- In5NAs4 [I4/mmm]: DFT (PBEsol) mean atomic volume 21 A^3/atom
- Cd3Be2Se3Te2 [R3m], 4 GPa: SevenNet-l3i5 (machine-learned potential) mean atomic volume 21 A^3/atom
- KNaTa2O6 [Amm2], at 5 GPa: PET-OMat-S (machine-learned potential) mean atomic volume 13 A^3/atom
- barium metaniobate [Pmma]: DFT (PBEsol) mean atomic volume 14 A^3/atom; vs measured: BaNb2O6 (P21/c): volume 13.86 Å³/atom (diffraction)
- BeCd6Te7 [R3]: PET-OMAD-S+D3(BJ) (machine-learned potential) mean atomic volume 31 A^3/atom
- ErPdAs2 [P4/nmm]: DFT (PBEsol) (remark: not the ground state) mean atomic volume 19 A^3/atom
- tetragonal strontium hafnate [I4/mcm], uniaxially strained by +1.5% along [110]: DFT (PBEsol) mean atomic volume 14 A^3/atom
- ScAuAl [P-62c]: r2SCAN meta-GGA mean atomic volume 18 A^3/atom